formula & symmetry & system & functional & computed bandgap [eV] & experiment \\
\hline
cubic LaY3Po4 & Pm-3m & - & HISS & 0.00 & - \\
hexagonal Ca3SeC3 & P-6m2 & - & HSE06 hybrid DFT & 1.95 & - \\
monoclinic Hg3ZrSe2Br6 & P21/c & (001) slab, d_slab = 6.8 Å & r2SCAN meta-GGA & 1.75 & - \\
monoclinic Y2IrNi & P21/m & - & DFT (PBEsol) & 0.00 & - \\
rhombohedral Li2BaMg2Si2 & R-3m & - & rMS-RPBEl & 0.00 & - \\
TiPtO4 & I41md & (110) surface, 13.8 Å film & HSE12+SOC & 2.39 & - \\
orthorhombic WSTe & Pmma & two-dimensional crystal, 1-layer & HSE12 & 1.96 & - \\
orthorhombic MgScZn3 & Cmcm & (001) slab, d_slab = 6.5 Å & DFT (PBEsol) & 0.00 & - \\
tetragonal CaLaSe2 & I41/amd & (001) slab, d_slab = 8.9 Å & r2SCAN meta-GGA & 0.00 & - \\
MgYGe & I4/mmm & (001) surface, 22.7 Å film & HSEsol & 0.00 & - \\
rhombohedral Mg3ZrCu4 & R-3m & - & HSE06 hybrid DFT & 0.00 & - \\
tetragonal SrZnIn2Sn & I4mm & (100) slab, d_slab = 4.7 Å & HSE12s & 0.00 & - \\
hexagonal BaMgCu2 & P63/mmc & (10-10) slab, d_slab = 7.8 Å & HSE12 & 0.00 & - \\
Pb4SnS5 & R-3m & - & HSE06 hybrid DFT & 0.43 & Pb0.8Sn0.2S (alloy, Pnma): band gap = 1.22 eV (295 K, diffuse reflectance) \\
hexagonal Hf2AlB6 & P6/mmm & (10-10) slab, d_slab = 4.6 Å & r²SCAN+SOC & 0.00 & - \\
orthorhombic ScMo5 & Cmmm & (010) slab, d_slab = 9.6 Å & HISS & 0.00 & - \\